vdW-DF-cx gives AlNbO₄ [P2₁2₁2, #18] a formation enthalpy of -2.95 eV/atom. DFT-HSE06 gives Ni₂NbGe₂ [I4/mmm, #139] a formation enthalpy of -0.33 eV/atom. optPBE-vdW gives YBiO₂Te [P2₁/m, #11] a formation enthalpy of -2.07 eV/atom. DFT-PBEsol gives RhGe [P63mc] a formation enthalpy of 0.07 eV/atom. Experiment gives RhGe (Pnma) a formation enthalpy of -110 kJ/mol (by direct synthesis calorimetry). optPBE-vdW predicts that TiWCo₅RuAl₄ [Pmmm, #47] (remark: doubtful: it includes the strain energy of another functional's geometry) has a formation enthalpy of -0.43 eV/atom. DFT-r2SCAN gives Cd₂Sn₂HgTe₅ [P1̄, #2] (P1̄ configuration, 56% heteroatomic pairs) a formation enthalpy of -0.29 eV/atom. LAK predicts that Ag₆Sn [R3̄m, #166] (remark: doubtful: it includes the strain energy of another functional's geometry) has a formation enthalpy of 0.12 eV/atom. DFT-HSE06 gives Sc₅Cu₄Al [P4/mmm, #123] a formation enthalpy of -0.33 eV/atom. DFT-HSE06 predicts that ZrScZn₄ [P6₃mc, #186] has a formation enthalpy of -0.28 eV/atom. rev-vdW-DF2 gives InGa₅Te₃Se₃ [Cm, #8] a formation enthalpy of -0.41 eV/atom. DFT-PBEsol gives Nb₃Cr [P6₃/mmc, #194] a formation enthalpy of 0.15 eV/atom. DFT-r2SCAN predicts that ErAlSi₂ [P3̄m1, #164] has a formation enthalpy of -0.56 eV/atom. DFT-r2SCAN gives Nb4ZnC2As [P-6m2] a formation enthalpy of -0.62 eV/atom. DFT-r2SCAN gives Hg₅CrNi₂O₈ [P4/mmm, #123] a formation enthalpy of -0.57 eV/atom. OFR2 gives Ba₂CaTaO₆ [C2/m, #12] (remark: doubtful: it includes the strain energy of another functional's geometry) a formation enthalpy of -2.92 eV/atom. DFT-HSE06 gives ordered In₀.₆₂₅Ga₀.₃₇₅As [C2/m, #12] a formation enthalpy of -0.05 eV/atom. rev-vdW-DF2 predicts that Cu₂MoSe₄ [Aem2, #39] (remark: doubtful: it relaxed to a cell whose proportions differ from the given one's by over 8%) has a formation enthalpy of -0.10 eV/atom. DFT-r2SCAN gives BaYCuS3 [Cmcm] a formation enthalpy of -2.01 eV/atom. DFT-r2SCAN gives BaScO6I [P312] a formation enthalpy of -2.18 eV/atom. DFT-HSE06 predicts that Mg₂CdSnSe₄ [Fmmm, #69] (remark: doubtful: it includes the strain energy of another functional's geometry) has a formation enthalpy of -0.90 eV/atom. DFT-HSE06 predicts that ordered PbSn₀.₅Si₀.₅As₂ [I4̄2m, #121] (remark: doubtful: it includes the strain energy of another functional's geometry) has a formation enthalpy of 0.14 eV/atom. SG4 gives Mg₃Hg₃Se₄Te₂ [P3m1, #156] a formation enthalpy of -0.56 eV/atom. DFT-r2SCAN gives Sr₃Zn₂Sn₂ [Immm, #71] (remark: doubtful: it includes the strain energy of another functional's geometry) a formation enthalpy of -0.60 eV/atom. vdW-DF-cx predicts that As₅P₃ [P1, #1] (P1 configuration, 75% heteroatomic pairs) (remark: doubtful: it includes the strain energy of another functional's geometry) has a formation enthalpy of 0.07 eV/atom. DFT-r2SCAN gives PtRu₅Al₆ [Cmmm, #65] a formation enthalpy of -0.85 eV/atom. DFT-PBEsol predicts that CrFe₂Pt [I4̄m2, #119] (remark: doubtful) has a formation enthalpy of -0.11 eV/atom. DFT-HSE06 predicts that MoIrNi [P2₁/m, #11] has a formation enthalpy of -0.17 eV/atom. DFT-r2SCAN predicts that VSnO₂ [R3̄m, #166] has a formation enthalpy of -1.88 eV/atom. DFT-r2SCAN predicts that ordered Mg₀.₂₅Hg₀.₇₅Se₀.₂₅Te₀.₇₅ [P3m1, #156] has a formation enthalpy of -0.40 eV/atom. MACE-MPA-0 (machine-learned potential) predicts that CoIr₂Ni₃GeSi₅ [Pmm2, #25] has a formation enthalpy of -0.39 eV/atom. rev-vdW-DF2 predicts that TaSn₄S₇Se₃ [P3m1, #156] has a formation enthalpy of -0.54 eV/atom. DFT (LDA) gives Ta₃Pt₃Cu₄ [P3m1, #156] (remark: doubtful: it includes the strain energy of another functional's geometry) a formation enthalpy of 0.04 eV/atom.